DFT results

We ran PBE+D3(BJ) on W2In2PGe (Amm2) and found that its crystal density is 10.22 g/cc, its average nearest-neighbor distance ⟨dNN⟩ is 2.594 Å, its lattice parameter along the a axis is 3.076 Å, its b is 3.298 Å, its c-axis length is 22.45 Å and its Ge-site bond length averaged over the 5 nearest neighbours is 2.655 Å. We ran DFT-PBE on InGaMgO4 (R3m) and found that its crystal density is 5.366 g/cc, its average nearest-neighbor distance ⟨dNN⟩ is 2.010 Å, its lattice parameter along the a axis is 3.381 Å, its c-axis length is 25.59 Å and its Mg-site bond length averaged over the 4 nearest neighbours is 2.005 Å. When PZT 50/50 (Pb₂ZrTiO₆) (#123) is calculated with DFT-PBE, the crystal density is 7.955 g/cc, the average nearest-neighbor distance ⟨dNN⟩ is 2.173 Å, the lattice parameter along the a axis is 5.746 Å, the c-axis length is 4.106 Å and the shortest interatomic distance involving Pb is 2.873 Å. When wurtzite AlAs (P63mc) is calculated with DFT-PBE, the crystal density is 3.591 g/cc, the average nearest-neighbor distance ⟨dNN⟩ is 2.480 Å, the lattice parameter along the a axis is 4.045 Å, the c-axis length is 6.650 Å and the As-site bond length averaged over the 4 nearest neighbours is 2.483 Å. As measured, AlAs (phase not stated) has a density of 3760 kg/m³ (4 K). When CaC2-type lutetium dicarbide is calculated with DFT-PBEsol, the crystal density is 8.900 g/cc, the average nearest-neighbor distance ⟨dNN⟩ is 1.654 Å, the lattice parameter along the a axis is 3.518 Å, the c-axis length is 6.000 Å and the Lu-site bond length averaged over the 10 nearest neighbours is 2.527 Å. When LuC2 (I4/mmm) is measured, the density is 8.728 g/cm³ (X-ray) and a = 3.563, c = 5.964 Å (diffraction). We ran DFT-PBEsol on K2VNbO6 (Pm) and found that its crystal density is 3.821 g/cc, its average nearest-neighbor distance ⟨dNN⟩ is 1.973 Å, its lattice parameter along the a axis is 5.003 Å, its b is 3.697 Å, its c-axis length is 7.474 Å and its lattice angle β of the conventional cell is 90.68 deg. When W₂TaN₃ (#155) is calculated with DFT-r2SCAN, the crystal density is 15.67 g/cc, the average nearest-neighbor distance ⟨dNN⟩ is 2.202 Å, the lattice parameter along the a axis is 5.008 Å, the c-axis length is 8.644 Å and the W-site bond length averaged over the 6 nearest neighbours is 2.205 Å. When CuGe₂HfO₅ (#156) is calculated with rVV10, the crystal density is 5.766 g/cc, the average nearest-neighbor distance ⟨dNN⟩ is 2.035 Å, the lattice parameter along the a axis is 3.220 Å, the c-axis length is 14.98 Å and the Cu-site bond length averaged over the 3 nearest neighbours is 1.862 Å. We ran DFT-PBEsol on Li₄Au₂SiSn (#160) and found that its crystal density is 7.808 g/cc, its average nearest-neighbor distance ⟨dNN⟩ is 2.592 Å, its lattice parameter along the a axis is 4.393 Å, its c-axis length is 21.70 Å and its Si-site bond length averaged over the 14 nearest neighbours is 2.836 Å. When lanthanum lutetium oxide (LaLuO₃) (#156) is calculated with DFT-PBE, the crystal density is 8.168 g/cc, the lattice parameter along the a axis is 3.764 Å, the c-axis length is 5.996 Å and the Lu-site bond length averaged over the 4 nearest neighbours is 2.186 Å. When platinum digermanide (PtGe₂) (#191) is calculated with DFT-r2SCAN, the crystal density is 11.15 g/cc, the average nearest-neighbor distance ⟨dNN⟩ is 2.693 Å, the lattice parameter along the a axis is 4.595 Å, the c-axis length is 2.772 Å and the shortest interatomic distance involving Pt is 2.772 Å. When GaInCd₄O₆ (#10) is calculated with DFT-PBEsol (remark: doubtful), the crystal density is 7.773 g/cc, the lattice parameter along the a axis is 5.647 Å, the b is 3.221 Å, the c-axis length is 8.577 Å and the lattice angle β of the conventional cell is 91.00 deg.